Computed values

- LaZn3Al (space group I4mm, no. 107): HISS+SOC average volume per atom 20.1 Å^3/atom
- MnGa2S2O2 (space group C2): PBEsol (remark: not the ground state) ΔH_f -1.12 eV per atom
- LiZnPO4 (space group I-4), +0.5% uniaxial strain along [100]: PBEsol strain energy 0.052 meV per atom, uniaxial normal stress (compression negative) 0.285 GPa
- ordered Ga0.25Al0.625In0.125N (space group Pm, no. 6): optB86b-vdW (remark: doubtful: it includes the strain energy of another functional's geometry) GaAl3N4–GaIn3N4 mixing energy (Pmn21 endmembers as reference) 22.54 meV per atom
- Ta2O5 (space group Cmmm), -1% biaxial strain in the (001) plane: optB88-vdW computed direct band gap 2.889 eV [expt.: unstrained Ta2O5 (Amm2): band gap = 4.0 eV (powder, diffuse reflectance)]
- TlScF6 (space group R-3): MACE-MPA-0 (machine-learned potential) (remark: doubtful) lowest zone-center optical phonon frequency (negative if imaginary) 12.37 cm-1
- TaS (space group P-6m2): PET-OMAD-S (machine-learned potential) G_Hill 74.29 GPa, VRH Young's modulus 197.9 GPa, elastic constant C11 245.8 GPa, elastic constant C12 154.9 GPa, elastic constant C13 165.4 GPa, elastic constant C33 323.8 GPa
- Sc4Zr2ZnGaC2 (space group I4/mmm, no. 139): HSE06 computed E_g 0.00 eV
- Cs2SrF4 (space group I4/mmm), +1% biaxial strain in the (001) plane: r²SCAN lowest zone-center optical phonon frequency (negative if imaginary) 22.98 cm-1, relative permittivity ε_r (electronic contribution, averaged over directions) 2.144, orientationally averaged refractive index in the long-wavelength limit 1.464, n_e − n_o 0.016
- TiAu2 (space group P2/m, no. 10): rev-vdW-DF2 net magnetic moment μ 0.42 μB per atom
- Nb4Mo (space group P-1, no. 2): rMS-RPBEl computed E_g 0.00 eV
- Sr2Bi2O2S3 (space group C2/m): TASK conduction-band effective mass 0.48 m_e